Simulation summary

compound, space group, case, functional, remark, volume [Å³/atom], measured
boron(III) bromide, "P6₃/m, No. 176", 8 GPa, HSE06+D3, -, 21.8, -
CuCo₅, "Cmmm, No. 65", -, MEAM (force field), -, 11.3, -
C₆H₄F₄Br₂P₂, "P-1, No. 2", -, r2SCAN+D3(BJ)-ATM, -, 15.7, -
C₆H₁₈Cl₄P₂Si, "P2₁/c, No. 14", -, rVV10, -, 10.9, "volume 11.17 Å³/atom (120 K, diffraction)"
Ga₅Al₃P₆As₂, "Cm, No. 8", -, DFT (r2SCAN), -, 20.9, -
Ca2Ru2Zn, Immm, -, DFT-PBEsol, -, 20.1, -
Ni₃Sn₂In, "Cmcm, No. 63", -, PET-OMat-S (machine-learned potential), -, 17.6, -
Ru₂Pt₄CoCu, "C222, No. 21", -, DFT-PBEsol, -, 13.6, -
TiTaNbN3, P3m1, -, PET-OMat-S (machine-learned potential), -, 10.5, -
CaVMnP2, I-4m2, -, DFT-PBEsol, doubtful, 15.7, -
Fr₄K₂ICl₅, "P-3m1, No. 164", -, DFT (r2SCAN), -, 42.8, -
Ni₈PdAuSn₂, "P-1, No. 2", 2.5 GPa, PET-OMat-S (machine-learned potential), -, 13.0, -